At the PBEsol level, CuScS2 (I-42d) shows a cell volume per atom of 20.3 Å³ per atom. Experiment gives CuScS2 (P3m1) a volume of 18.40 Å³/atom (diffraction).
At the SG4 level, AgCuCdSnSe4 (I-4) shows a calculated bandgap of 0.00 eV.
At the r2SCAN level, Ca2Pd2Al2SiGe (Pm) (m/n superlattice, m = 1, n = 1) shows a cell volume per atom of 20.7 Å³ per atom.
At the r2SCAN level, BaAu2AlGa (P2_1/m) (m/n superlattice, m = 2, n = 2) (remark: doubtful: differences from other cells or methods may come from unequal k-meshes, smearings or other settings) shows a mean density of states in a window of roughly ±0.4 eV centred on EF of 0.495 states/eV per atom.
According to LDA, VFeNiPt (P4/mmm) (m/n superlattice, m = 1, n = 1) (remark: doubtful) has a formation energy of -0.27 eV atom⁻¹.
According to SOGGA, TaV5 (P-3m1) has a mean density of states in a window of roughly ±0.4 eV centred on EF of 1.543 states/eV per atom.
According to PET-MAD-S 1.6 (machine-learned potential), AgCu3Au3In (P3m1) (m/n superlattice, m = 2, n = 2) has a formation energy of 0.01 eV atom⁻¹.
According to RPA@r2SCAN, TiPd2 (I4/mmm) (remark: doubtful: it includes the strain energy of another functional's geometry) has a formation energy of -0.64 eV atom⁻¹.
At the revM11 level, NaLiSc2S4 (P3m1) (m/n superlattice, m = 2, n = 2) shows an onset energy of strong light absorption (abs. coeff. 10/μm) of 8.820 eV, a reflectivity R(λ = 589 nm) of 9.994 %, a real part of the complex refractive index at 589 nm of 1.925, an extinction coefficient κ (λ = 589 nm) of 0.000, a real part of the complex refractive index at 193 nm of 2.175 and an extinction coefficient κ (λ = 193 nm) of 0.000.
According to r2SCAN, TaNb2WGa2 (P4mm) (m/n superlattice, m = 2, n = 2) has a formation energy of -0.14 eV atom⁻¹.
At the r2SCAN level, HfMn2P2 (I4/mmm) shows a cell volume per atom of 12.8 Å³ per atom.
At the HSE06 level, ordered Zr0.5Ti0.5O2 (Pmn2_1) (m/n superlattice, m = 2, n = 2) shows a D_calc of 4.369 g/cm^3, a mean nearest-neighbour distance of 1.971 Å, a unit-cell parameter a of 3.127 Å, a lattice constant b of 9.860 Å, a c-axis length of 5.006 Å and an average distance from Ti to its 6 nearest neighbors of 1.988 Å. As measured, Zr0.5Ti0.5O2 (orthorhombic, Pbcn) has a density of 5.15 g/cm³ (theoretical density from unit cell).